* Eu<sub>2</sub>FeH<sub>6</sub> (Fm-3m, cubic), -0.5% biaxial strain in the (001) plane: LC-ωPBE magnetization M 1.56 Bohr magnetons per atom
* GdSnAl<sub>3</sub> (I4mm, tetragonal), on the lattice of GdGaAl3: HSE03 magnetization M 1.44 Bohr magnetons per atom
* manganese(II) oxide (MnO) (R3m, rhombohedral): PBEsol magnetization M 0.00 Bohr magnetons per atom
* HfCo2Ga (Fm-3m), -1% uniaxial strain along [111]: LDA (VWN) magnetization M 0.20 Bohr magnetons per atom [expt.: unstrained HfCo2Ga (Fm-3m): saturation moment per atom 0.15 μB]
* NdInO (P4/nmm, tetragonal): PBEsol+SOC magnetization M 1.08 Bohr magnetons per atom
* TaCrMn (Imma): LDA magnetization M 0.22 Bohr magnetons per atom
* MnZnCl<sub>2</sub> (C2/m, monoclinic), on the lattice of MnHgCl2: PBEsol magnetization M 0.00 Bohr magnetons per atom
* VTiMo<sub>2</sub>Te<sub>8</sub> (Pmm2, orthorhombic): r2SCAN+rVV10 magnetization M 0.06 Bohr magnetons per atom
* Rb<sub>2</sub>MnI<sub>4</sub> (I4/mmm, tetragonal): r²SCAN magnetization M 0.00 Bohr magnetons per atom
* Ba2CuAuO4 (P4/mmm), -3% biaxial strain in the (100) plane, other dimensions held: PBEsol+D3(BJ) magnetization M 0.00 Bohr magnetons per atom
* TiAgF<sub>6</sub> (P-1, triclinic), +1.5% biaxial strain in the (001) plane: PBEsol magnetization M 0.12 Bohr magnetons per atom
* Sr<sub>2</sub>YFeO<sub>6</sub> (Fm-3m, cubic): vdW-DF-cx (remark: not the ground state) magnetization M 0.30 Bohr magnetons per atom
* vanadium monoselenide (VSe) (P6<sub>3</sub>/mmc, hexagonal), +1% uniaxial strain along [0001]: WC (remark: not the ground state) magnetization M 1.32 Bohr magnetons per atom
* Co<sub>3</sub>Ga<sub>2</sub>Ge (Cmmm, orthorhombic), +2.4% shear strain between [100] and [001]: HSE06 magnetization M 0.42 Bohr magnetons per atom
* CuV2O6 (P-1): PBEsol magnetization M 0.11 Bohr magnetons per atom
* Co<sub>4</sub>Si (I4/m, tetragonal), -0.5% uniaxial strain along [001]: PBEsol magnetization M 0.82 Bohr magnetons per atom
* tetragonal diiron boride (I4/mcm, tetragonal): HSE06 magnetization M 1.78 Bohr magnetons per atom [expt.: saturation moment per atom 1.27 μB (0 K, absolute saturation)]
* Fe<sub>2</sub>Ga<sub>2</sub>S<sub>5</sub> (P-3m1, trigonal), +1.2% uniaxial strain along [11-20]: optB86b-vdW (remark: not the ground state) magnetization M 0.82 Bohr magnetons per atom
* monoclinic MgMn3SeSTe2 (Pm, monoclinic): AM05+U+SOC (remark: not the ground state) magnetization M 1.87 Bohr magnetons per atom
* MnFe<sub>2</sub>Ni<sub>3</sub> (P4/mmm, tetragonal): LDA magnetization M 1.78 Bohr magnetons per atom
* Mn<sub>3</sub>HgTe<sub>4</sub> (P1, triclinic), +1.5% uniaxial strain along [010]: PBEsol magnetization M 0.00 Bohr magnetons per atom
* Mo2InGaO8 (Imm2): r2SCAN+rVV10 magnetization M 0.17 Bohr magnetons per atom
* Nd<sub>2</sub>Ni<sub>2</sub>GeSi (P-6m2, hexagonal): r²SCAN magnetization M 1.11 Bohr magnetons per atom
* ScCo<sub>4</sub>Au (F-43m, cubic): r²SCAN magnetization M 1.06 Bohr magnetons per atom